First-principles data

## Rb4Ge(P2S6)2 [#15]
revPBE results
remark: it relaxed far from the starting structure
a: 14.085 Å
lattice constant b: 8.715 Å
length of lattice vector c: 25.626 Å
unit cell parameter beta: 106.57 deg

## Na2In2GeS6 [#9]
HSE06 results
a: 12.212 Å
lattice constant b: 7.944 Å
length of lattice vector c: 12.412 Å
unit cell parameter beta: 108.61 deg
measured: a = 12.165, b = 7.821, c = 12.236 Å (single crystal, 293 K, single-crystal X-ray diffraction, on the paper's own axes)

## Ag2PdO2 [Immm]
HSE06 results
a: 3.022 Å
lattice constant b: 4.504 Å
length of lattice vector c: 10.264 Å
measured: a = 3.008 Å (X-ray powder diffraction, on the paper's own axes)

## K2Hg(CN)4 (potassium mercuricyanide) [#227]
r2SCAN0 results
a: 12.802 Å
measured: a = 12.786 Å (cubic)